Calculated properties

Rb2IrO4 (space group I4/mmm) was studied in r²SCAN, where its ΔH_f equals -1.17 eV/atom. LaMgNi (space group Pnma) was studied in PBE, where its ΔH_f equals -0.26 eV/atom. Li2Pd(CO3)2 (space group P-1) was studied in HSE06, where its ΔH_f equals -1.54 eV/atom. PbPtTe (space group Pca21) was studied in r²SCAN, where its ΔH_f equals -0.42 eV/atom. OsZn (space group R-3m) was studied in r²SCAN, where its ΔH_f equals 0.07 eV/atom. RbNa2Bi (space group Fm-3m) was studied in r²SCAN, where its ΔH_f equals -0.50 eV/atom. CoPd (space group R-3m) was studied in r²SCAN, where its ΔH_f equals 0.11 eV/atom. Within r²SCAN, KEuPdO3 (space group C2/m) is found to have a ΔH_f of -1.94 eV/atom. Within r2SCAN+rVV10, Rb6(As2O7)(ClO4)2 (space group R-3m) is found to have a ΔH_f of -1.26 eV/atom. Within HSE06, Cs2NaAcCl6 (space group Fm-3m) is found to have a ΔH_f of -2.32 eV/atom. K3Mn4F12 (space group P4/mmm) was studied in r2SCAN+U, where its ΔH_f equals -3.00 eV/atom. Within r2SCAN+rVV10, LiAgAl2Te4 (space group I-4) is found to have a ΔH_f of -0.61 eV/atom. Within r²SCAN, KTiF5 (space group Imma) is found to have a ΔH_f of -3.57 eV/atom. NaPd2AlO6 (space group C2/m) was studied in r2SCAN+rVV10, where its ΔH_f equals -1.47 eV/atom. (H3O)H2SO4(HSO4)·H2O (space group P1) (treated as non-magnetic) was studied in r²SCAN, where its ΔH_f equals -1.16 eV/atom. NaLa(CO3)2 (space group Pmc2_1) was studied in PBE0, where its ΔH_f equals -2.25 eV/atom. Pa3UN6 (space group P2/m) was studied in PBE, where its ΔH_f equals -1.56 eV/atom. Within PBE, quaternary Heusler MnCoNiSn (space group F-43m) is found to have a ΔH_f of -0.08 eV/atom. Within r²SCAN, MoBeB (space group Cmcm) is found to have a ΔH_f of -0.22 eV/atom. ScPtAs (space group Pnma) was studied in PBE, where its ΔH_f equals -1.08 eV/atom. Within r²SCAN, BaMn2Ge2 (space group I4/mmm) is found to have a ΔH_f of -0.49 eV/atom. Within rev-vdW-DF2, (SO2)(Cl2) (space group P2/c) is found to have a ΔH_f of -0.71 eV/atom. Within optB86b-vdW, lanthanum trifluoride (LaF3) (space group P6_3/mmc) is found to have a ΔH_f of -4.31 eV/atom. As measured, LaF3 (P-3c1) has a formation enthalpy of -405 kcal/mol, or -4.39 eV/atom (298 K). Within r2SCAN+rVV10, GeP (space group P4/mmm) is found to have a ΔH_f of 0.10 eV/atom. When GeP (C2/m) is measured, the formation enthalpy is -24.3 kJ/mol (give or take 0.016, relative to white phosphorus, at 298 K, from the dissociation pressure).